Simulation summary

Q: What does PET-OMat-S+D3(BJ) (machine-learned potential) give for monoclinic YSc2Al3N6 (space group Cm)?
A: The atomic volume is 10.5 Å3/atom.

Q: What does PBEsol give for tetragonal LaYPt4Ga4 (space group P4mm)?
A: The atomic volume is 18.5 Å3/atom.

Task: estimate the LDA result for tetragonal scandium orthotantalate (space group P-4m2).
Answer: atomic volume 10.1 Å3/atom

Q: What does PET-OMAD-S (machine-learned potential) give for ZrTiIr4 (space group F-43m)?
A: The atomic volume is 16.0 Å3/atom.

Task: estimate the PET-OMat-S (machine-learned potential) result for SnZnTe2 (space group P63mc).
Answer: atomic volume 37.2 Å3/atom

Q: What does PBE give for tetragonal NbTi3Al4 (space group P4/mmm)?
A: The atomic volume is 16.4 Å3/atom.

Task: estimate the rigid-ion Morse (force field) result for monoclinic TiSi2O6 (space group C2) (uniaxial strain ε = +0.8% along [010]).
Answer: atomic volume 14.5 Å3/atom

Task: estimate the PBEsol result for trigonal MgCdZn2S4 (space group P3m1) (biaxial ε∥ = +1%, (0001) plane).
Answer: atomic volume 21.6 Å3/atom

Q: What does LDA give for hexagonal Mg2MoN2Br (space group P-6m2)?
A: The atomic volume is 13.8 Å3/atom.

Q: What does PBEsol give for FeSi-type ruthenium monosilicide?
A: The atomic volume is 12.9 Å3/atom.

Task: estimate the PBEsol result for Ti3C2Al (space group P63/mmc).
Answer: atomic volume 12.4 Å3/atom

Task: estimate the SevenNet-l3i5 (machine-learned potential) result for Cs3BrI2 (space group I4/mmm) (-1.5% biaxial strain in the (001) plane).
Answer: atomic volume 55.9 Å3/atom

Task: estimate the r2SCAN result for tetragonal Pd4Se (space group P-421c) (biaxial ε∥ = +1%, (001) plane).
Answer: atomic volume 16.0 Å3/atom

Task: estimate the PBE+D3(BJ) result for monoclinic Re2WTiTe8 (space group Pm).
Answer: atomic volume 24.1 Å3/atom

Q: What does PBEsol give for rhombohedral Cr2AlNbSe6 (space group R3) (biaxial ε∥ = -0.75%, (0001) plane)?
A: The atomic volume is 19.5 Å3/atom.

Task: estimate the PET-MAD-S 1.6 (machine-learned potential) result for orthorhombic zinc silicon nitride (space group Pna21) (uniaxial strain ε = -2% along [001]).
Answer: atomic volume 10.2 Å3/atom

Q: What does PBE give for Bi-IV (space group Cmce)?
A: The atomic volume is 32.4 Å3/atom.
In the lab, Bi (R-3m) shows a volume of 35.38 Å³/atom (diffraction).

Task: estimate the PET-MAD-S 1.6 (machine-learned potential) result for monoclinic Sr2PtPd3As4 (space group Cm) (biaxial ε∥ = -1.2%, (001) plane).
Answer: atomic volume 20.0 Å3/atom

Task: estimate the PBEsol result for cubic GaGe (space group F-43m).
Answer: atomic volume 23.1 Å3/atom

Q: What does PBEsol give for orthorhombic HfTa3O8 (space group Pmmm)?
A: The atomic volume is 11.9 Å3/atom.

Task: estimate the PBEsol result for tetragonal lead disulfide (space group I4/mcm) (biaxial ε∥ = +1%, (100) plane).
Answer: atomic volume 23.1 Å3/atom

Q: What does PBEsol give for hexagonal Pt2Sn (space group P63/mmc) (pressurized to 10 GPa)?
A: The atomic volume is 16.1 Å3/atom.

Task: estimate the PBE result for HP3-silicon(IV) sulfide.
Answer: atomic volume 22.8 Å3/atom
Experiment gives it a volume of 21.34 Å³/atom (diffraction).

Q: What does PET-OMAD-S (machine-learned potential) give for Pb2ZrTiO6 (space group P4/mmm) (at 4.5 GPa)?
A: The atomic volume is 12.8 Å3/atom.